fcc Au, +1.6% biaxial (001) strain at constant perpendicular cell length by DFT (PBEsol) => mean NN distance 2.908 Å, distance from gold to the closest atom in its first coordination shell 2.908 Å, maximum distance from Au to its first-shell neighbors 2.931 Å
Sn$_4$SSe$_7$ (#6), in the W$_4$SSe$_7$ lattice by DFT (PBE) => calculated VBM–CBM gap 0.0 eV
ZrTiN$_2$O (#9), -1% biaxial strain parallel to (001) by HSE06+D3(BJ)-ATM => calculated VBM–CBM gap 2.8 eV
LaGaCuS$_4$ (#107), under an applied pressure of 15 GPa by DFT (PBE) => volume per atom 17 Å^3/atom
Fe$_2$Co$_7$Pd (#156) by PET-OMat-S (machine-learned potential) => lowest ω$_{opt}$(Γ) (< 0 if imaginary) 29.80 cm⁻¹
GaAl$_3$B$_2$N$_6$ (#156) by DFT (PBE) => volume per atom 9 Å^3/atom
CSi$_3$ (#115) by PET-OMAD-S (machine-learned potential) (remark: without LO-TO splitting) => highest Γ-point phonon frequency 650 cm⁻¹
HfSn$_3$O$_8$ (#47) by DFT (PBEsol) => lowest ω$_{opt}$(Γ) (< 0 if imaginary) 67.41 cm⁻¹, mean high-frequency relative permittivity 4.545, long-wavelength index of refraction (isotropic average) 2.132
SbVSe$_4$, 2D sheet, in-plane uniaxial ε = +1.6%, ⊥ shortest lattice translation by HSEsol => net magnetic moment μ 0.3 μ_B/atom
VAsCl (#38) by PBE+D3(BJ) => D(E) averaged from about 0.4 eV below to about 0.4 eV above E$_F$ 0.715 states/eV per atom, largest atomic spin magnetic moment 1.420 Bohr magnetons
MgZnO$_2$ (#8), uniaxial [001] strain of +3% by rigid-ion Morse (force field) => E$_{strained}$ − E$_{unstrained}$ 3.421 meV atom⁻¹, uniaxial normal stress (compression negative) 3.166 GPa
Li$_2$AuP (#194), -1.2% biaxial strain parallel to (0001) by DFT (PBEsol) (remark: without LO-TO splitting) => highest Γ-point phonon frequency 432 cm⁻¹
NaNO$_2$ (#44), uniaxial [010] strain of -0.8% by DFT (PBE) => lowest ω$_{opt}$(Γ) (< 0 if imaginary) 130.2 cm⁻¹
CsRbOs4O12 (I-4m2) by SevenNet-0 (machine-learned potential) (remark: doubtful) => volume per atom 15 Å^3/atom
CuAl2-type Zr$_2$Fe, uniaxial [100] strain of +0.5% by DFT (PBEsol) => volume per atom 18 Å^3/atom; vs measured: unstrained Zr2Fe (I4/mcm): volume 19.01 Å³/atom (diffraction)
BaSr$_2$Ru$_3$O$_9$ (#65), -4.5% biaxial strain parallel to (100) by DFT (PBE) => maximum distance from Sr to its first-shell neighbors 2.937 Å, strain perpendicular to the (100) plane 4.153 %
Sb$_2$O$_5$ (#14), -1.6% biaxial strain parallel to (100) by DFT (PBEsol) (remark: doubtful: this method may have relaxed the cell to another structure than the given one) => hole effective mass (harmonic mean over directions) 0.951 m_0
Ga$_5$AlN$_5$P (#156), +1.5% biaxial strain parallel to (0001) by PET-OMAD-S (machine-learned potential) => E$_{strained}$ − E$_{unstrained}$ 5.631 meV atom⁻¹, mean biaxial stress (tension positive) 4.689 GPa
Ga$_3$AlN$_4$ (#215), +2% biaxial strain parallel to (001) by r2SCAN+D3(BJ) => volume per atom 11 Å^3/atom
NaMgAs (#129), -1.2% biaxial strain parallel to (001) by SevenNet-0+D3(BJ) (machine-learned potential) => volume per atom 22 Å^3/atom; vs measured: unstrained NaMgAs (P4/nmm): volume 23.18 Å³/atom (diffraction)
TiSiO4 (F-43m) by r2SCAN meta-GGA (remark: doubtful) => hole effective mass (harmonic mean over directions) 1.660 m_0
In$_4$AsSb$_3$ (#215), in the Ga$_4$AsSb$_3$ lattice by DFT (PBEsol) => mean NN distance 2.550 Å, average nearest-neighbor distance at the 4-coordinate In site 2.600 Å
Tm$_2$Co$_{15}$Al$_2$ (#166) by DFT (PBE) => ΔE$_f$ -0.2 eV atom⁻¹
Hf2ZrWC4 (C2/m) by DFT (PBE) => D(E) averaged from about 0.2 eV below to about 0.2 eV above E$_F$ 0.299 states/eV per atom
Ta$_3$CrFe$_3$Ni$_9$ (#187) by DFT (PBE) => lattice parameter a 5.159 Å, c-axis lattice parameter 8.364 Å
PbZnI$_4$ (#156), -2.4% biaxial strain parallel to (0001) by PBE+D3(BJ) => lattice parameter a 4.121 Å, c-axis lattice parameter 14.22 Å, ρ 6.194 g/cm³, mean NN distance 3.027 Å, distance from lead to the closest atom in its first coordination shell 3.188 Å, maximum distance from Pb to its first-shell neighbors 3.189 Å
ZrMoPt$_4$Si$_6$ (#6), uniaxial [001] strain of -0.75% by DFT (PBEsol) => calculated VBM–CBM gap 0.0 eV
Mo$_4$SSe$_5$Te$_2$ (#156), P3m1 ordered phase, 15% dissimilar pairs by DFT-LDA (remark: doubtful: it includes the strain energy of another functional's geometry) => ΔE$_f$ -0.6 eV atom⁻¹
PbCd$_2$ZnSe$_4$ (#156), under an applied pressure of 4.5 GPa by DFT (PBE) => ΔV/V$_0$ -8.949 %
Cs$_3$RbF$_4$ (#65) by DFT (PBE) => maximum distance from Rb to its first-shell neighbors 2.962 Å
Sn4SiSe10 (P-3m1) by PBE+D3(BJ) => ΔE$_f$ -0.3 eV atom⁻¹
Fe$_6$CoPt (#123), +1.6% biaxial strain parallel to (100) by r2SCAN meta-GGA => net magnetic moment μ 2.4 μ_B/atom